With HSE06, we obtain for YScPd2 (Fm-3m) (on the lattice of YScCu2) a frequency of the lowest Γ-point optical mode (negative values denote imaginary frequencies) of 71.11 cm⁻¹. With r²SCAN, we obtain for CdInPS (No. 160) (+2.4% strain along [0001], no Poisson relaxation) an E_strained − E_unstrained of 4.817 meV/atom and a longitudinal stress in uniaxial tension (+) or compression (−) of 2.658 GPa. With LDA, we obtain for Ti2Se (No. 194) a computed E_g of 0.00 eV. Calculations on In2MnCdF6 (No. 225) with MACE-MPA-0 (machine-learned potential) (remark: not the ground state) yield a frequency of the lowest Γ-point optical mode (negative values denote imaginary frequencies) of -50.32 cm⁻¹. With HSE06, we obtain for B2PAs (No. 26) (+1.2% (001) biaxial strain) a computed E_g of 1.44 eV. Calculations on HgBe3S2Se2 (No. 25) (+0.8% (001) biaxial strain) with LAK yield an E_strained − E_unstrained of 0.855 meV/atom and a mean in-plane normal stress in the tension-positive convention of 0.935 GPa. With PBEsol, we obtain for Cs2LiAg3F6 (No. 5) (remark: without LO-TO splitting) a highest phonon wavenumber at q = 0 (without LO–TO splitting) of 415 cm⁻¹. With PBEsol, we obtain for SbInS3 (No. 161) a volume of 24.1 A^3/atom. Calculations on Li2H6PtO6 (No. 147) (-2.25% biaxial strain in (0001), no Poisson relaxation) with MACE-MPA-0+D3(BJ) (machine-learned potential) yield a frequency of the lowest Γ-point optical mode (negative values denote imaginary frequencies) of 199.9 cm⁻¹. Calculations on CaIrRuGe2 (No. 119) with HISS yield a computed E_g of 0.00 eV. With PET-OMat-S (machine-learned potential), we obtain for Li2ZnSnTe4 (No. 121) a frequency of the lowest Γ-point optical mode (negative values denote imaginary frequencies) of 48.07 cm⁻¹, an average lattice thermal conductivity at 300 K of 5.979 W/(m·K), a κ_L perpendicular to c at 300 K of 7.111 W/(m·K), a c-axis phonon thermal conductivity κ_ph at T = 300 K of 3.716 W/(m·K) and an orientation-averaged phonon thermal conductivity at 300 K for isotopically pure material of 6.154 W/(m·K). With HSE06, we obtain for Li2Ag2TiS4 (No. 21) (remark: without LO-TO splitting) a highest phonon wavenumber at q = 0 (without LO–TO splitting) of 435 cm⁻¹. With PET-OMat-S (machine-learned potential), we obtain for PdPt2As2 (R-3m) a frequency of the lowest Γ-point optical mode (negative values denote imaginary frequencies) of 46.72 cm⁻¹. With HSE06, we obtain for GaAsS4 (No. 82) a computed smallest valence-to-conduction band gap at the same k-point of 3.261 eV. Calculations on ilmenite-type MgGeO3 (No. 148) (uniaxial [0001] strain of +1%) with r²SCAN yield an E_strained − E_unstrained of 0.740 meV/atom and a longitudinal stress in uniaxial tension (+) or compression (−) of 2.809 GPa. With PET-OMAD-S+D3(BJ) (machine-learned potential), we obtain for NaMgAs (No. 216) a volume of 21.7 A^3/atom. Experimentally, NaMgAs (P4/nmm) has a volume of 23.18 Å³/atom (diffraction).